- AlCo (100) in Pmmn, orthorhombic, thickness t = 9.4 Å: GGA-PBE net spin moment 0.21 μ_B/atom
- CoAl6, (001) film, about 13 Å thick, with Ti for the outermost Al: GGA-PBE net spin moment 0.04 μ_B/atom
- L12 Fe3Ge: GGA-PBEsol net spin moment 1.58 μ_B/atom; vs observed: saturation moment per atom = 1.65 μB (cubic)
- CoCrS2Br2, 2D form: r²SCAN net spin moment 0.50 μ_B/atom
- Ni (111) in Fm-3m, cubic, thickness t = 6.0 Å: GGA-PBEsol (remark: doubtful) net spin moment 0.72 μ_B/atom
- VFe2N3 in P3m1, trigonal: GGA-PBEsol net spin moment 0.10 μ_B/atom
- CrSb2 in Pnnm, orthorhombic: GGA-PBE net spin moment 0.67 μ_B/atom; vs observed: CrSb2 (I4/mcm): saturation moment per atom = 0.4 μB (saturation moment)
- FeCo, film, in (010) orientation,, ~8 Å thick ({110} of the parent cubic lattice), outermost Fe replaced by Al: GGA-PBE net spin moment 1.25 μ_B/atom
- CdCl2-type CoCl2 in R-3m, rhombohedral, 2D form, thickness 1 layer: rev-vdW-DF2 net spin moment 1.00 μ_B/atom
- NiCoFe, film, in (010) orientation,, thickness: approx. 9 Å, indexing: ordered cell, substitution: Mn for outermost Fe: r²SCAN net spin moment 1.94 μ_B/atom
- NbCrS2Se2 in P2/m, monoclinic: GGA-PBE net spin moment 0.44 μ_B/atom
- MnLiPO4 (100) in I-4, tetragonal, thickness t = 4.8 Å: GGA-PBEsol net spin moment 0.71 μ_B/atom
- AlMnY, film, in (100) orientation,, thickness: approx. 10 Å, indexing: ordered cell, substitution: Pb for outermost Al: GGA-PBE net spin moment 0.85 μ_B/atom
- Fe3Si in Fm-3m, cubic: GGA-PBEsol net spin moment 1.21 μ_B/atom; vs observed: saturation moment per atom = 1.27 μB (D0_3, 6.5 K, bulk, prepared at 800 C)
- L11 CuNi (11-20), thickness t = 7.4 Å: GGA-PBEsol net spin moment 0.19 μ_B/atom
- Al4CuZnO8 in F-43m, cubic: GGA-PBEsol net spin moment 0.07 μ_B/atom